[r2SCAN] Sn4GeSiC2 [Pm], at 4 GPa: N(E) within ~0.2 eV of EF = 0.193 states/eV per atom
[HSE06+D3] nitronium nitrate (dinitrogen pentoxide) (remark: doubtful): harmonic mean of the directional hole effective masses = 3.684 m_0
[r2SCAN+rVV10] HfZrPtTe6 [No. 8]: incompressibility = 28 GPa
[PBEsol] hexagonal iron germanide [No. 191], +3% [0001] uniaxial strain, lateral dimensions fixed: net spin moment = 0.67 Bohr magnetons per atom [measured: FeGe (P213): net moment 0.5 μB/atom (on a bulk sample)]
[PET-OMat-S (machine-learned potential)] RbYbSe2 [No. 194]: wavenumber of the lowest-lying optical phonon at the Brillouin zone centre (negative if imaginary) = 28.44 1/cm
[WC] InCoF6 [No. 148] (remark: doubtful: it includes the strain energy of another functional's geometry): formation enthalpy = -2.05 eV atom⁻¹
[PET-MAD-S 1.6 (machine-learned potential)] Y3ScPt4Ag4 [Cm]: atomic volume = 19.7 Å³/atom
[r2SCAN] Mn2GeSe4 [No. 121], -2.4% [001] uniaxial strain, lateral dimensions fixed (remark: doubtful: it relaxed to a cell whose proportions differ from the given one's by over 8%): harmonic mean of the directional hole effective masses = 1.802 m_0, highest spin moment of any atom = 4.328 μB, orbital magnetic moment of the most magnetic element = 0.008 μB, energy difference ΔE with respect to the unstrained lattice = 2.331 meV per atom, uniaxial tensile stress (negative in compression) = -1.185 GPa